We ran r²SCAN on Nb24InLa7O72 (space group P1, #1) (no spin) and found that its average volume per atom is 13.9 Å3/atom.
When Co5HgSr12Si12O42 (space group P1, #1) is calculated with r2SCAN+U, the average volume per atom is 14.1 Å3/atom.
We ran r²SCAN on V3Cr3Ge2 (space group R32) and found that its average volume per atom is 12.6 Å3/atom.
When tiemannite (mercuric selenide) is calculated with r2SCAN+rVV10, the average volume per atom is 29.0 Å3/atom. As measured, it has a volume of 28.07 Å³/atom (diffraction).
When AlGa2Rh5 (space group Pbam, #55) is calculated with r²SCAN, the average volume per atom is 13.6 Å3/atom.
We ran r²SCAN on BaCaHg2 (space group Fm-3m) and found that its average volume per atom is 31.7 Å3/atom.
When Cu2Pd2H (space group P4/mmm, #123) is calculated with r2SCAN+rVV10, the average volume per atom is 11.0 Å3/atom.
We ran r²SCAN on NiFe5 (space group Cmmm, #65) and found that its average volume per atom is 11.6 Å3/atom.
When SiTe (space group R3m) is calculated with vdW-DF3-opt2, the average volume per atom is 25.0 Å3/atom.
We ran r²SCAN on ZnIrZr (space group Pnma, #62) and found that its average volume per atom is 17.1 Å3/atom.
We ran r2SCAN+rVV10 on Sr3Cs2Cl8 (space group C2/m, #12) and found that its average volume per atom is 38.8 Å3/atom.
We ran r²SCAN on OsRe3Gd2 (space group P6_3/mmc, #194) and found that its average volume per atom is 18.6 Å3/atom.